[DFT (r2SCAN)] 4H-ZnS (No. 186), substitutional Sc on the Zn site (site 2 of 2), substitution level 1/16 (remark: doubtful: the moment doesn't fit the electron count, so bands are partly filled on this k-mesh): theoretical widest gap in the density of states around EF = 2.747 eV, theoretical energy of the lowest unoccupied state relative to the highest occupied state = 0.000 eV; vs experiment: undoped ZnS (4H, P63mc): band gap 3.85 eV
[DFT (LDA)] cubic BaSnO₃: theoretical widest gap in the density of states around EF = 0.776 eV, theoretical energy of the lowest unoccupied state relative to the highest occupied state = 0.776 eV; vs experiment: band gap 3.1 eV (perovskite)
[hybrid DFT (HSE06)] Cu₃PS₂Se₂ (No. 31), substitutional Bi on the Se site (site 1 of 2), substitution level 1/8: theoretical widest gap in the density of states around EF = 0.539 eV, theoretical energy of the lowest unoccupied state relative to the highest occupied state = 0.539 eV, net μ_spin per cell = 1 μB, maximum site-projected spin moment = 0.300 μB
[GW (G0W0 from r2SCAN)] PNO (P32): theoretical widest gap in the density of states around EF = 7.990 eV, theoretical energy of the lowest unoccupied state relative to the highest occupied state = 7.990 eV
[DFT (LDA)] CaPbSn2O6 (Amm2), Sc substituting for Ca, 25% Sc: theoretical widest gap in the density of states around EF = 1.425 eV, theoretical energy of the lowest unoccupied state relative to the highest occupied state = 0.000 eV
[r2SCANh] γ-GeSe: theoretical widest gap in the density of states around EF = 0.439 eV, theoretical energy of the lowest unoccupied state relative to the highest occupied state = 0.439 eV; vs experiment: GeSe (P63mc): optical gap 0.5 eV (nanostructure, doped, 295 K, synchrotron FTIR absorbance)
[DD-RSH-CAM] Ga₄Al₂PAs₅ (No. 6): theoretical widest gap in the density of states around EF = 1.971 eV, theoretical energy of the lowest unoccupied state relative to the highest occupied state = 1.971 eV
[hybrid DFT (HSE06)] BaLaAuTe3 (P21/m), neutral Ba vacancy, 24-atom cell: theoretical widest gap in the density of states around EF = 0.832 eV, theoretical energy of the lowest unoccupied state relative to the highest occupied state = 0.000 eV
[hybrid DFT (HSE06)] Bi2S2Se, Br substituting for Se in a sheet, 1 in 7: theoretical widest gap in the density of states around EF = 1.566 eV, theoretical energy of the lowest unoccupied state relative to the highest occupied state = 0.000 eV
[HSE12s] GaAlSe₃, two-dimensional crystal: theoretical widest gap in the density of states around EF = 2.568 eV, theoretical energy of the lowest unoccupied state relative to the highest occupied state = 2.568 eV
[r2SCAN+D3(BJ)] AuGaSe₂ (No. 84), neutral vacant Se site, 32-atom simulation cell: theoretical widest gap in the density of states around EF = 2.117 eV, theoretical energy of the lowest unoccupied state relative to the highest occupied state = 2.117 eV
[SCAN+rVV10] ZrSnPtS6 (Cm): theoretical widest gap in the density of states around EF = 1.445 eV, theoretical energy of the lowest unoccupied state relative to the highest occupied state = 1.445 eV
[hybrid DFT (HSE06)] LiSrBi (No. 62), neutral vacant Bi site, 24-atom simulation cell: theoretical widest gap in the density of states around EF = 0.485 eV, theoretical energy of the lowest unoccupied state relative to the highest occupied state = 0.019 eV, net μ_spin per cell = 1 μB, maximum site-projected spin moment = 0.051 μB
[DFT (r2SCAN)] SrGeN₂ (No. 14), neutral interstitial Ge, 32-atom simulation cell: theoretical widest gap in the density of states around EF = 2.212 eV, theoretical energy of the lowest unoccupied state relative to the highest occupied state = 2.212 eV
[SG4] Cu₂CdO₄ (No. 88), substitutional Se on the O site, 12.5% Se doping: theoretical widest gap in the density of states around EF = 0.203 eV, theoretical energy of the lowest unoccupied state relative to the highest occupied state = 0.203 eV
[DFT-PBEsol] Ga₃Al₂B₃P₈ (No. 16): theoretical widest gap in the density of states around EF = 0.666 eV, theoretical energy of the lowest unoccupied state relative to the highest occupied state = 0.666 eV